| compound | space group | system | method | remark | result | experiment |
|---|---|---|---|---|---|---|
| TiHfSb | I4/mmm | - | PBEsol | - | ΔE_f -0.43 eV per atom | - |
| Mo4PdSi5 | P4/mmm, no. 123 | - | HSE06 | - | mean atomic volume 13.8 Å³ per atom | - |
| GaAlN2 | Pmmn | -1% biaxial strain in the (100) plane | HSE06 | - | computed electronic band gap 3.68 eV | - |
| RbSiH2 | C2, no. 5 | - | PBEsol | - | computed electronic band gap 2.15 eV | - |
| VMo3 | P4/mmm | - | HSE06 | - | Debye characteristic temperature from elastic data 481.9 K | - |
| Rh2FeSb | I4/mmm | - | PBEsol | - | mean atomic volume 14.5 Å³ per atom | - |
| Ta2WO8 | Cm, no. 8 | using the V2WO8 cell parameters | r2SCAN0 | - | computed electronic band gap 4.42 eV | - |
| YNi | P21/m, no. 11 | - | PBEsol | - | average DOS within approximately ±0.4 eV of the Fermi level 0.748 states/eV per atom; max. Γ phonon freq. (computed cell) 188.9 1/cm | - |
| Ti2MnFeRu4 | I4/mmm | - | r2SCAN | - | average DOS within approximately ±0.2 eV of the Fermi level 0.546 states/eV per atom; spin polarization near the Fermi level 64.42 %; maximum site-projected spin moment 3.550 μB | - |
| RbCsMgCl4 | I4mm, no. 107 | - | PET-OMat-S (machine-learned potential) | - | G_Hill 8.96 GPa; Hill-averaged Young's modulus 23.10 GPa; C11 34.92 GPa; C12 10.19 GPa; C13 10.50 GPa; C33 32.29 GPa | - |
| Ti5Cu3 | Im-3m, no. 229 | - | PBEsol | - | bulk modulus 136 GPa | - |
| Ca2LuWO6 | C2/m, no. 12 | - | PBEsol | - | bulk modulus 160 GPa | - |
| Mg2CdZn2Te5 | R3m | - | HSE06 | - | computed electronic band gap 2.09 eV | - |
| Cs3RbPd2H8 | P-4 | - | r2SCAN | doubtful | hole conductivity effective mass (directional harmonic mean) 8.324 m_0 | - |
| Nb2TiSnS8 | P-1 | -1.5% uniaxial strain along [001] | rVV10 | - | lowest Γ-point phonon frequency excluding acoustic modes (imaginary reported as negative) -41.59 1/cm | - |
| ScZr2Al | P4/mmm, no. 123 | - | rVV10 | - | lowest Γ-point phonon frequency excluding acoustic modes (imaginary reported as negative) 170.4 1/cm | - |
| RhAuSn2 | P-3m1, no. 164 | - | AM05 | doubtful | average Fermi velocity 8.054 10⁵ m/s | - |
| Y2CuAgSe4 | Cm | - | r2SCAN | - | static relative permittivity 14.6 | - |
| matlockite-type BaFCl | - | [001], [110] shear strain component = +3.6% | HSE12s | - | lowest Γ-point phonon frequency excluding acoustic modes (imaginary reported as negative) 81.60 1/cm | - |
| Nb3Mo3RuCu | Pmm2, no. 25 | - | r2SCAN+SOC | - | average DOS within approximately ±0.2 eV of the Fermi level 0.790 states/eV per atom | - |
| AcAg2BS4 | I222, no. 23 | - | SevenNet-0 (machine-learned potential) | - | ΔE_f -0.87 eV per atom | - |
| ZrPt2S2Te4 | P3m1, no. 156 | (0001) biaxial strain, ε_∥ = +2.25%, ε_⊥ = 0 | rVV10 | - | lowest Γ-point phonon frequency excluding acoustic modes (imaginary reported as negative) 20.57 1/cm | - |
| Cu4As | I4/m, no. 87 | +2.4% [110] uniaxial strain | r2SCAN | - | average DOS within approximately ±0.2 eV of the Fermi level 0.289 states/eV per atom; E(ε) − E(0) 2.023 meV per atom; axial stress under uniaxial loading (tensile positive) 1.946 GPa | - |
| Sb3Te2 | R-3m, no. 166 | - | PET-OMAD-S (machine-learned potential) | doubtful: it relaxed to a cell whose proportions differ from the given one's by over 8% | bulk modulus 44 GPa | - |
| CuO (copper(II) oxide) | P42/mmc, no. 131 | using the AgO cell parameters | MS-B86bl | - | computed electronic band gap 0.00 eV | - |
| PtPdNi4 | F-43m, no. 216 | - | MACE-MPA-0 (machine-learned potential) | - | ΔE_f 0.02 eV per atom | - |
| RbCuS | Cmcm, no. 63 | - | PBEsol | - | CBM effective mass 0.47 m_0 | - |
| Zr2HfC2N | P-3m1, no. 164 | using the Zr2NbC2N cell parameters | PBEsol | - | average DOS within approximately ±0.2 eV of the Fermi level 0.173 states/eV per atom; direction-averaged ω_p 5.445 eV; ab-plane unscreened plasma frequency 5.786 eV; unscreened plasma frequency along c 4.689 eV; ρ × λ (directional average) 14.74 10⁻¹⁶ Ω m²; in-plane ρ_0 × λ (⊥ c) 13.04 10⁻¹⁶ Ω m² | - |
| MgCd4Te5 | I-4m2, no. 119 | - | WC | - | hole conductivity effective mass (directional harmonic mean) 0.203 m_0 | - |
| Sr4Ti3O10 | I4/mmm, no. 139 | (110) in-plane biaxial strain of +0.8% | PBEsol | - | mean atomic volume 12.6 Å³ per atom | - |
| Pb3SnS2Se2 | Cmmm, no. 65 | under 2 GPa pressure | LDA | - | lowest Γ-point phonon frequency excluding acoustic modes (imaginary reported as negative) -39.66 1/cm | - |
| trigonal selenium | - | - | rev-vdW-DF2 | - | computed lowest direct band-gap energy E_dir 0.510 eV | smallest direct gap 1.95 eV (at an unstated temperature) |